Calculated properties

crystal	space group	method	remark	result	expt.
LaZrP2	R-3m	DFT-r2SCAN	-	average Bader volume per La atom 21.4 Å3; average Bader volume per Zr atom 14.3 Å3; average Bader volume per P atom 27.1 Å3	-
C12H18	P-1	r²SCAN+rVV10	-	energy above the hull (EAH) 66 meV per atom; cohesive energy 4.61 eV per atom; density 1.19 g/cc	-
CrNi2Pt8	C2/m	DFT-r2SCAN	-	net magnetization 0.02 μ_B/atom	-
Co3NiSi8	Pm-3m	DFT-r2SCAN	-	intensity reflection coefficient at 450 nm 38 %; intensity reflection coefficient at 550 nm 29 %; intensity reflection coefficient at 633 nm 23 %; intensity reflection coefficient at 650 nm 23 %	-
NdOs2B2	Fddd	DFT-r2SCAN	4f levels left out	calculated band-gap energy 0.00 eV	-
Ta6O13	C2/m	DFT-r2SCAN	-	elastic constant C44 54.8 GPa; elastic constant C55 45.7 GPa; elastic constant C66 12.5 GPa; elastic constant C15 4.5 GPa; elastic constant C25 5.4 GPa; elastic constant C35 9.9 GPa	-
MgMn2F6	P42/mnm	r²SCAN+U shifted to the HSE06 gap	-	refractive index n (λ → ∞) 1.46; high-frequency relative permittivity 2.13; refractive index n (λ = 589 nm) 1.47; long-wavelength refractive-index anisotropy 0.021; 589 nm birefringence 0.021; reciprocal dispersive power 81	-
C7H16N6O3	P-1	r²SCAN+rVV10	-	average net Bader charge per C atom 0.65 e; average net Bader charge per H atom 0.34 e; average net Bader charge per O atom -1.26 e; average net Bader charge per N atom -1.02 e	-
monoclinic silver dimolybdate	P21/c	DFT-r2SCAN	-	calculated minimum direct energy gap 2.17 eV	Ag2Mo2O7 (P-1): smallest direct gap 2.71 eV (diffuse reflectance)
ZrFeB4	Pbam	DFT-r2SCAN	-	ΔHf -0.64 eV per atom	-
PbZnMnF6	P-31c	DFT-HSE06	-	magnitude of the largest Mn magnetic moment within atomic spheres 4.28 μB	-
K5Te3	I4/m	r²SCAN+rVV10	-	elastic constant C16 0.2 GPa	-